Simulation summary

According to r2SCAN meta-GGA, Pt5NiCr2 in I4/mmm, #139 has a calculated Eg of 0.00 eV. According to HISS, Li7Nb in Fm-3m, #225 has a calculated Eg of 0.00 eV. In the lab, GaP (F-43m) shows a hole mass of 0.5 m_e (298 K). In the lab, GaP (P63mc) shows a band gap of 2.19 eV (nanostructure, film, 10 K, photoluminescence excitation). According to HSE06 hybrid DFT, wurtzite gallium monophosphide has a calculated Eg (direct) of 2.175 eV and a harmonic average of the effective mass of holes over crystal directions of 0.285 mₑ. Experimentally, RbTmO2 (R-3m) has a = 3.44, c = 19.4 Å (diffraction). According to GGA-PBEsol, RbTmO2 in R-3m has a cell length a of 3.425 Å, a c lattice constant of 19.20 Å, a crystal density of 7.314 g/cm³ and a mean NN distance of 2.422 Å. According to CAM-B3LYP, GaCrSe3 in P2_1/m, #11 (spins antiparallel between neighbouring (010) planes) has a magnetic moment per atom of 0.00 Bohr magnetons per atom. At the GGA-PBEsol level, Al5NiRu5Nb in I-4m2, #119 shows a bulk modulus B0 of 218 GPa. At the r2SCAN meta-GGA level, HfBi2PbO6 in R3, #146 (remark: doubtful: the cell is unstable against strain in DFT) shows an elastic stiffness coefficient c11 of 134.3 GPa, an elastic stiffness coefficient c12 of 131.0 GPa, an elastic stiffness coefficient c13 of 47.89 GPa, an elastic stiffness coefficient c33 of 72.00 GPa and an elastic stiffness coefficient c44 of 16.83 GPa. According to PET-MAD-S 1.6 (machine-learned potential), lithium hexafluoroplumbate(IV) (Li2PbF6) in P321, #150 (remark: without LO-TO splitting) has a highest phonon wavenumber at q = 0 (without LO–TO splitting) of 536 1/cm.